Simulation summary

crystal, symmetry, theory, heat of formation [eV/atom], measured
orthorhombic RbCuAl2Te4, "Ama2, orthorhombic", r2SCAN+rVV10, -0.6, -
cubic Li6Pd2H7, "Fm-3m, cubic", DFT-PBEsol, -0.4, -
orthorhombic CsZn2AlTe4, "Ama2, orthorhombic", HSEsol, -0.7, -
calcite-type AlBO3, "R-3c, rhombohedral", HSE06+D3, -2.9, -
orthorhombic Hf5AuBi2, "Pnma, orthorhombic", r2SCAN+rVV10, -0.3, -
orthorhombic Ga3SbP2, "Imm2, orthorhombic", hybrid DFT (HSE06), -0.4, -
TmScRh2Te2, I-42d, r2SCAN+rVV10, -1.2, -
cubic Ba15SrBi8Al8O48, "F-43m, cubic", DFT (r2SCAN), -2.4, -
cubic Fe5O7, "F-43m, cubic", r2SCAN+U, -1.5, -
B2 VRu, -, DFT-PBEsol, -0.2, -
Bi2PtAuO7, Imma, DFT (r2SCAN), -0.7, -
hexagonal MnOs3, "P63/mmc, hexagonal", DFT (r2SCAN), 0.0, -
monoclinic La2W3O12, "C2/c, monoclinic", r2SCAN+U, -2.8, formation enthalpy -4540 kJ/mol
Au2TlSb, Pmc21, DFT (r2SCAN), -0.1, -
P-AuBr, -, DFT (r2SCAN), -0.2, "formation enthalpy -14 kJ/mol (powder, 298.15 K, evaluated thermochemical table)"
tetragonal Pt3Cu2ZnH2, "P4/mmm, tetragonal", DFT-PBEsol, -0.2, -
orthorhombic Gd2CuTiO6, "Pmc21, orthorhombic", r2SCAN+U, -3.1, -
ThZr6Ni7In3PbBi3, R3, r2SCAN+rVV10, -0.5, -
monoclinic Ta(AsO3)(TeO3), "P21, monoclinic", r2SCAN+rVV10, -1.9, -
NaBaH3, Pnma, hybrid DFT (HSE06), -0.4, -
orthorhombic Re2OsIr, "Pmm2, orthorhombic", DFT (r2SCAN), -0.2, -
tetragonal SrRhGa2Al4, "P4/mmm, tetragonal", DFT-PBEsol, -0.5, -
VRuIr6, P4332, DFT (r2SCAN), -0.2, -
monoclinic LuMoO4, "C2/c, monoclinic", r2SCAN+U, -2.9, -
monoclinic Ni4SiB, "P21/m, monoclinic", DFT (r2SCAN), -0.4, -
K2Hf3O6(O2), Pmmn, r2SCAN0, -3.0, -
trigonal InSn4Sb7, "P-3m1, trigonal", r2SCAN+rVV10, 0.0, -
rhombohedral MgSn2As2, "R-3m, rhombohedral", vdW-DF-cx, -0.3, -
rhombohedral Ni4O3(O2), "R-3m, rhombohedral", r2SCAN+U, -1.1, -
orthorhombic Ti3Zn4Al5, "Pmmm, orthorhombic", DFT (r2SCAN), -0.4, -
CuSCN, P63mc, hybrid DFT (HSE06), 0.1, -
orthorhombic LiScO2, "Pnma, orthorhombic", r2SCAN+rVV10, -3.3, -